DFT results

According to LDA, ScAuIn (F-43m) (remark: without LO-TO splitting) has an ω_max(Γ) of 201 cm-1. At the PET-MAD-S 1.6 (machine-learned potential) level, Na4ZnAs2 (R-3m) (-0.8% isotropic strain within the (0001) plane) (remark: without LO-TO splitting) shows an ω_max(Γ) of 339 cm-1. According to r2SCAN, KNaMg2Sn4O10F2 (C2/m) (remark: without LO-TO splitting) has an ω_max(Γ) of 773 cm-1. According to HSE06, InGaB2N4 (Amm2) (remark: without LO-TO splitting) has an ω_max(Γ) of 963 cm-1. According to SG4, Hf2C (P-31m) (remark: without LO-TO splitting) has an ω_max(Γ) of 583 cm-1. At the HSE06 level, MgTi5 (P-6m2) (at 5 GPa) (remark: without LO-TO splitting) shows an ω_max(Γ) of 308 cm-1. At the r2SCAN level, Au2Ga2Te3Se (C2) (-1.2% biaxial strain in the (001) plane) (remark: without LO-TO splitting) shows an ω_max(Γ) of 221 cm-1. At the r2SCAN level, AgInC4N4 (P-43m) (under 1.5 GPa pressure) (remark: without LO-TO splitting) shows an ω_max(Γ) of 2298 cm-1. According to r2SCAN, MgTiO3 (C2/m) (remark: without LO-TO splitting) has an ω_max(Γ) of 852 cm-1. When MgTiO3 (R-3) is measured, the highest zone-centre phonon is 714 cm⁻¹ (powder, 293 K, Raman spectroscopy). At the SevenNet-l3i5 (machine-learned potential) level, Pb4SSeTe2 (P3m1) (remark: without LO-TO splitting) shows an ω_max(Γ) of 196 cm-1. According to PET-OMat-S (machine-learned potential), AgF2 (P2_1/c) (remark: without LO-TO splitting) has an ω_max(Γ) of 437 cm-1. According to r2SCAN, Ag2CO3 (P2_1/m) (+1.5% isotropic strain within the (010) plane) (remark: without LO-TO splitting) has an ω_max(Γ) of 1514 cm-1. According to r2SCAN, CrCu8 (I4/mmm) (remark: without LO-TO splitting) has an ω_max(Γ) of 254 cm-1. At the MACE-MPA-0+D3(BJ) (machine-learned potential) level, InGaO3 (Cmc21) (+0.75% uniaxial strain along [100]) (remark: without LO-TO splitting) shows an ω_max(Γ) of 665 cm-1. At the PET-MAD-S 1.6 (machine-learned potential) level, Sr2AuZn (Amm2) (remark: without LO-TO splitting) shows an ω_max(Γ) of 136 cm-1. According to PBEsol, Zn3Ir (I4/mmm) (fixed Zn3Al cell) (remark: without LO-TO splitting) has an ω_max(Γ) of 173 cm-1. According to PET-MAD-S 1.6 (machine-learned potential), TlSe-type InGaTe2 (I4/mcm) (+1% biaxial strain in the (110) plane) (remark: without LO-TO splitting) has an ω_max(Γ) of 228 cm-1. According to PBEsol, In3AlSbP3 (Pmm2) (fixed In3AlAsP3 cell) (remark: without LO-TO splitting) has an ω_max(Γ) of 428 cm-1. According to PBEsol, Li3SeO4F (P-43m) (remark: without LO-TO splitting) has an ω_max(Γ) of 844 cm-1. At the PBEsol level, RhCuAl6 (P4/mmm) (remark: without LO-TO splitting) shows an ω_max(Γ) of 368 cm-1. At the r2SCAN level, MgZn4SeTe4 (R3m) (under 4 GPa pressure) (remark: without LO-TO splitting) shows an ω_max(Γ) of 326 cm-1. According to LDA, Na2LiSbSe4 (I-4) (remark: doubtful: it relaxed to a cell whose proportions differ from the given one's by over 8%; without LO-TO splitting) has an ω_max(Γ) of 385 cm-1. At the r2SCAN level, V2Ru3 (I4/mmm) (remark: without LO-TO splitting) shows an ω_max(Γ) of 324 cm-1. At the PET-OMAD-S (machine-learned potential) level, MgAg2SnS4 (P-42m) (remark: without LO-TO splitting) shows an ω_max(Γ) of 339 cm-1. At the PBEsol level, Cd2HgBe2S5 (R3m) (remark: without LO-TO splitting) shows an ω_max(Γ) of 624 cm-1. According to r2SCAN+D3(BJ), BiAlO3 (R-3) (fixed BiGaO3 cell) (remark: without LO-TO splitting) has an ω_max(Γ) of 708 cm-1. According to GFN1-xTB (tight binding), Bi3GaSe6 (R3m) (remark: without LO-TO splitting) has an ω_max(Γ) of 239 cm-1. At the rigid-ion Morse (force field) level, MgAl2TiO6 (R3) (-3.6% strain along [0001], no Poisson relaxation) (remark: without LO-TO splitting) shows an ω_max(Γ) of 896 cm-1. At the MACE-MPA-0 (machine-learned potential) level, SnB2TiO6 (R-3) (remark: without LO-TO splitting) shows an ω_max(Γ) of 1156 cm-1. According to r2SCAN+D3(BJ), ZrTiPtS6 (P3m1) (remark: without LO-TO splitting) has an ω_max(Γ) of 375 cm-1. According to r2SCAN, K2AcLaSe4 (P2/m) (fixed K2AcLaS4 cell) (remark: without LO-TO splitting) has an ω_max(Γ) of 180 cm-1. According to HSE06, ScSn3C3N (Pm) (on the lattice of GaSn3C3N) (remark: without LO-TO splitting) has an ω_max(Γ) of 724 cm-1.